ordered Hf0.75Zr0.25IrSb in P-42m, tetragonal | DFT (r2SCAN) | volume 21 Å³/atom
Pt8Ag in I4/mmm, tetragonal | DFT (r2SCAN) | volume 16 Å³/atom
FrLiZnPo2 in I-4m2, tetragonal | hybrid DFT (HSE06) | volume 35 Å³/atom
Li2BaSiSTeSe2 in Cm, monoclinic | PET-OMat-S (machine-learned potential) | volume 27 Å³/atom
FrNa2SbS4 in I-42m, tetragonal | hybrid DFT (HSE06) | volume 31 Å³/atom
MgO (magnesium oxide) in P6_3mc, hexagonal | SevenNet-l3i5 (machine-learned potential) | volume 12 Å³/atom; vs observed: MgO (Fm-3m): volume 9.35 Å³/atom (300 K, diffraction)
ordered BeSiAs0.5P1.5 in Pm, monoclinic | DFT (PBEsol) | volume 17 Å³/atom
ordered Hf0.5Zr0.5H2S2 in C2/m, monoclinic | r2SCAN+D3(BJ) (remark: doubtful) | volume 19 Å³/atom